Calculated properties

Q: What does SevenNet-0 (machine-learned potential) give for AuCuSn2 in Pmma?
A: The formation energy is -0.10 eV per atom.

Task: estimate the DFT (PBEsol) result for TaVN2 in P-6m2 (at 6 GPa).
Answer: volume 9.4 Å³ per atom

Task: estimate the DFT-LDA result for AlAs in F-43m (on the lattice of AlP).
Answer: mean electronic relative permittivity 9.030, long-wavelength refractive index (mean over directions) 3.005 and birefringence (extraordinary less ordinary index) 0.000
In the lab, unstrained AlAs (F-43m) shows an electronic permittivity of 8.16 (300 K). In the lab, unstrained AlAs (sphalerite, F-43m) shows a refractive index of 3.2 (at 540 nm).

Task: estimate the PET-OMat-S (machine-learned potential) result for BaNiF4 in Cmc21.
Answer: volume 15.3 Å³ per atom
Experimentally, BaNiF4 (Cmc21) has a volume of 14.59 Å³/atom (296 K, diffraction).

Task: estimate the revPBE result for an isolated sheet of Pt₃Te₂ (+2% in-plane biaxial strain) (remark: doubtful).
Answer: density of states within about 0.2 eV of the Fermi level 0.353 states/eV per atom

Q: What does DFT-LDA give for Ge₂Al₂O₅ in P-3m1 (remark: doubtful: it includes the strain energy of another functional's geometry)?
A: The formation energy is -2.00 eV per atom.

Task: estimate the DFT (PBEsol) result for V₂S₅ in I4/mmm.
Answer: volume 28.3 Å³ per atom

Task: estimate the HSE06@PBE result for InGaP₂ in P3m1.
Answer: computed smallest direct gap 1.463 eV
When Ga0.5In0.5P (alloy, F-43m) is measured, the band gap is 1.9 eV (298 K, direct, random alloy (disordered Ga/In)).

Q: What does DFT (PBEsol) give for rock-salt TiN in Fm-3m?
A: The density of states within about 0.2 eV of the Fermi level is 0.418 states/eV per atom and the mean Fermi velocity is 7.133 10⁵ m/s.

Q: What does GW (G0W0@PBE) give for α-NaOH in Cmcm (started as Cmcm)?
A: The computed band gap is 5.62 eV.

Q: What does DFT (PBEsol) give for body-centered cubic Rb?
A: The volume is 86.4 Å³ per atom.
When it is measured, the volume is 87.10 Å³/atom (5 K, diffraction).

Q: What does PET-OMAD-S (machine-learned potential) give for In₄Te₂SeS in Fmm2 (P = 4 GPa)?
A: The volume is 25.0 Å³ per atom.

Task: estimate the PBE+D3 result for an isolated sheet of In₃GaTe₂Se₂.
Answer: computed band gap 1.31 eV

Task: estimate the r2SCAN meta-GGA result for MgAg5Cd4 in P4/mmm (-2% biaxial strain in the (110) plane).
Answer: strain normal to the (110) plane 1.472 %

Q: What does PET-OMat-S (machine-learned potential) give for Co₃AlSnS₂ in R-3m?
A: The elastic constant C44 is 53.52 GPa.

Q: What does rVV10 give for Ge₂Y₂Te₅ in P-3m1 ((0001)-plane biaxial strain: +1.5%, cell clamped out of plane)?
A: The energy relative to the unstrained cell is 3.770 meV/atom and the mean in-plane stress, positive in tension is 1.212 GPa.

Task: estimate the DFT-LDA result for zinc-blende GaN in F-43m.
Answer: shear modulus (Hill average) 111.9 GPa, Young's modulus (Hill average) 283.5 GPa, elastic constant C11 288.6 GPa, elastic constant C12 159.2 GPa and elastic constant C44 161.5 GPa
In experiments on it, the C11 is 285 GPa (4.7 K, picosecond acoustics). In experiments on GaN (F-43m), the Young's modulus is 293 GPa (film, Berkovich nanoindentation), the C12 is 149 GPa (film, 515 nm, 295 K, surface Brillouin scattering) and the C44 is 157.7 GPa (film, 515 nm, 295 K, surface Brillouin scattering). In experiments on GaN (P63mc), the shear modulus is 123 GPa (isotropic average of measured elastic constants).

Task: estimate the DFT (PBEsol) result for an isolated sheet of Ti₂Sn₂S₇Se (uniaxial strain of +3.2% parallel to the shortest primitive vector).
Answer: work function 6.11 eV

Task: estimate the DFT (PBE) result for Ba₂ZrTiO₆ in P4/mmm (-1.6% (110) biaxial strain).
Answer: volume 13.8 Å³ per atom

Task: estimate the DFT (PBE) result for W₂V₂Se₃Te₅ in P3m1 (AFM, alternating (0001) planes).
Answer: computed band gap 0.00 eV

Q: What does DFT (PBE) give for AsSb₃ in Cm (+1% (100) biaxial strain) (remark: doubtful)?
A: The density of states within about 0.2 eV of the Fermi level is 0.062 states/eV per atom.

Task: estimate the DFT (PBEsol) result for C54 TiSi₂ (P = 6 GPa).
Answer: density of states within about 0.2 eV of the Fermi level 0.353 states/eV per atom, Drude plasma energy (mean over directions) 5.244 eV and resistivity times mean free path, ρλ (mean over directions) 11.95 10⁻¹⁶ Ω m²
Measurements on TiSi2 (Fddd) at ambient pressure find a plasma energy of 4.2 eV (optical).

Task: estimate the DFT (PBEsol) result for Cu₂ZnSnO₄ in P-3m1 (P = 4 GPa).
Answer: density of states within about 0.2 eV of the Fermi level 0.546 states/eV per atom and largest spin moment on one atom 0.003 μB

Task: estimate the DFT (PBEsol) result for perovskite CsCdF₃.
Answer: shear modulus (Hill average) 26.51 GPa, Young's modulus (Hill average) 69.88 GPa, elastic constant C11 113.2 GPa, elastic constant C12 39.42 GPa and elastic constant C44 21.19 GPa
Experiment gives it a shear modulus of 28.04 GPa (perovskite (cubic), 298 K, Hill average from single-crystal constants, ultrasonic pulse), a C11 of 107.8 GPa (elastic wave velocities), a C12 of 40.5 GPa (elastic wave velocities) and a C44 of 25 GPa (elastic wave velocities).